Sr7Re4O19 (C2/m): theory against experiment

Volume. Calculations give 13.05 Å³/atom with r²SCAN. Measurements give 13.08 Å³/atom (diffraction).